compound  space group  system  theory  remark  result  experiment
NaC9H7O7  P-1  -0.5% uniaxial strain along [001]  PBEsol  -  static εr 5  -
cesium hexachlorocerate(IV)  Fm-3m  -  PBEsol  -  shear modulus (VRH average) 4.83 GPa; polycrystalline Young's modulus (Hill) 12.51 GPa; elastic modulus C11 15.14 GPa; elastic modulus C12 7.65 GPa; elastic modulus C44 5.73 GPa  -
MnTiVTe4  Cm  -  HSE06  not the ground state; doubtful  maximum local spin moment 4.152 μB  -
TiTaCr4  F-43m  -  PBEsol+SOC  -  mean density of states in a window of roughly ±0.2 eV centred on EF 0.653 states/eV per atom  -
WAg  Pm-3m  at 3 GPa  PBEsol  -  atomic volume 16 Å3/atom  -
CdSnMg2Te4  I-4  -  PET-MAD-S 1.6 (machine-learned potential)  without LO-TO splitting  highest phonon wavenumber at q = 0 (without LO–TO splitting) 250 cm⁻¹  -
CuSbS  Pmn2_1  on the lattice of CuSbSe  HSE06  -  computed E_gap 0.0 eV  -
rosiaite (lead metaantimonate)  -  -4.5% biaxial strain in the (0001) plane  LAK  -  conduction-band effective mass 0.38 m₀  -
VTi2C2  P63/mmc  -  MACE-MPA-0 (machine-learned potential)  -  lowest ω_opt(Γ) (< 0 if imaginary) -62.37 cm⁻¹  -
CrCoPt6  P4mm  -  HSE06  -  mean density of states in a window of roughly ±0.4 eV centred on EF 0.633 states/eV per atom; maximum local spin moment 3.190 μB  -
Y5Ti3N8  R-3m  +1.6% uniaxial strain along [1-100]  r2SCAN  -  atomic volume 13 Å3/atom  -
C16H22Br6F2N2Sn  P-1  -  r²SCAN+D3(BJ)  -  atomic volume 12 Å3/atom  volume = 12.91 Å³/atom (296 K, diffraction)
CoAg5  Cmmm  -  PBEsol  not the ground state  mean density of states in a window of roughly ±0.2 eV centred on EF 0.754 states/eV per atom; spin polarisation near the Fermi level -64.58 %; shear modulus (VRH average) 38.15 GPa; polycrystalline Young's modulus (Hill) 103.9 GPa; maximum local spin moment 1.683 μB; ν (Hill average) 0.362  -
Ti4AuIn3  P4/mmm  -  PBEsol  -  mean density of states in a window of roughly ±0.2 eV centred on EF 0.874 states/eV per atom  -
TaIr  Pm-3m  -  AM05  -  reflectivity R(λ = 589 nm) 45.33 %; real part of the complex refractive index at 589 nm 1.475; extinction coefficient at 589 nm 2.160; real part of the complex refractive index at 193 nm 1.567; extinction coefficient at 193 nm 2.978  -
RaMnTeO6  P312  at 6 GPa  DD-r²SCANH  -  net magnetic moment μ 0.3 μB per atom  -